Simulation summary

With vdW-DF-cx, we obtain for a tin dopant on an aluminum site (SnAl) in NbAlSrO₅ in C2/c (1 in 4) a net spin magnetic moment per cell of 0.925 μB and a maximum local spin moment of 0.195 μB. With r²SCAN, we obtain for a fluorine dopant on a phosphorus site (FP) in WC-type molybdenum phosphide (12.5% F) a lattice parameter along the a axis of 3.188 Å, a lattice parameter c of 3.254 Å, an average nearest-neighbor distance at the 6-coordinate dopant site of 2.541 Å and a ΔV/V (per-atom volumes) of -0.678 %. Calculations on Mn substituting for Ni (site 3 of 4) in Ca3Ni8In in R3m (4.17% Mn) with r²SCAN yield a near-Fermi-level density of states (DOS, window half-width ≈ 0.4 eV) of 0.737 states/eV per atom, a spin polarization P close to the Fermi level of -16.51 %, a net spin magnetic moment per cell of 6.378 μB and a maximum local spin moment of 3.601 μB. Calculations on magnesium metagermanate in Cm with PBEsol yield a calculated band gap Eg of 0.30 eV. Measurements on MgGeO3 (Pbca) find an optical gap of 5.68 eV (polycrystal, 295 K, diffuse reflectance). Calculations on a neutral oxygen interstitial (Oᵢ) in Ga₉Ir₂Y₃ in C2/m (28-atom cell) with r2SCAN+D3(BJ) yield a near-Fermi-level density of states (DOS, window half-width ≈ 0.4 eV) of 0.245 states/eV per atom. With r²SCAN, we obtain for the CuAgCo₂(11-20) surface in R3m (7.8 Å film) a surface energy per unit area of 1.48 J/m^2. With HSE06, we obtain for MnZnSnCuSe₄ in C2 a magnetization M of 0.51 μB/atom. Calculations on an yttrium dopant on a zirconium site (YZr) in In₂Ni₃PdZr₂ in P-4m2 (1 in 8) with r²SCAN yield a substitution energy of -0.03 eV. With HISS, we obtain for the TlAsSe₃(100) surface in P2₁ (19.1 Å film) (remark: doubtful: it includes the strain energy of another functional's geometry) a surface energy per unit area of 0.31 J/m^2. With PBEsol+DMFT, we obtain for a neutral vacant germanium site (VGe) in Mn₃Ta₂Ge in P6₃/mmc (36-atom cell) a largest persistent d-electron local moment in the paramagnet of 1.212 μB and a max. instantaneous d moment of 2.345 μB. Calculations on the (010) surface of Zr2Ru3PdSi3 in Amm2 (10.9 Å film) with PBEsol yield a surface energy per unit area of 2.52 J/m^2. With HSE06, we obtain for the Ag₄PdCa₅(110) surface in P4/mmm (7.6 Å film) (remark: doubtful: it includes the strain energy of another functional's geometry) a surface energy per unit area of 0.60 J/m^2. Calculations on V₂MgCl₆ in C2/m with r²SCAN (remark: not the ground state; doubtful: it includes the strain energy of another functional's geometry) yield an E_f of -1.86 eV per atom. With MS-B86bl, we obtain for an isolated sheet of CuNiC₄N₄ a maximum local spin moment of 0.678 μB. With PBEsol+D3, we obtain for Cd₂MgSSe₂ in Cmc2₁ (remark: doubtful: it includes the strain energy of another functional's geometry) an E_f of -0.83 eV per atom. Calculations on Co2Pt3Ni2 in R3m with PET-OMat-S (machine-learned potential) yield a Voigt–Reuss–Hill shear modulus of 87.29 GPa, a modulus of elasticity (Hill average) of 230.3 GPa, an elastic stiffness c11 of 373.2 GPa, an elastic stiffness c12 of 157.4 GPa, an elastic stiffness c13 of 128.5 GPa and an elastic stiffness c33 of 341.2 GPa. With PBEsol+D3, we obtain for a neutral In vacancy (next to 1 As and 3 P) in In2Al5P3As4 in P1 (42-atom cell) a net spin magnetic moment per cell of 0.947 μB and a maximum local spin moment of 0.198 μB. Calculations on an isolated sheet of Sn₃ZrS₇Se in Pm (2 layers) with rVV10 yield an electron affinity χ of 6.03 eV. With PBEsol, we obtain for Cl substituting for Se (next to 1 Mg and 3 Zn) in Mg3Cd2ZnSe6 in P3m1 (1 in 24) (remark: doubtful: the moment doesn't fit the electron count, so bands are partly filled on this k-mesh) a net spin magnetic moment per cell of 0.555 μB and a maximum local spin moment of 0.037 μB. Calculations on WMoCrC3 in P3m1 with HSE06 yield a near-Fermi-level density of states (DOS, window half-width ≈ 0.4 eV) of 0.165 states/eV per atom. With WC, we obtain for the Zn₂MgP₂(11-20) surface in P-3m1 (5.9 Å film) an electron affinity χ of 4.38 eV. With HSE06, we obtain for Ga₃Al₅As₆Sb₂ in Cm an E_f of -0.46 eV per atom. Calculations on GaTl₂Cs₃O₆ in C2/m with mBJ (remark: doubtful) yield a hole effective mass (harmonic mean over directions) of 1.797 m_e. With r²SCAN, we obtain for Zn₈Mg₁₂SrBa in P-6m2 an E_f of -0.14 eV per atom.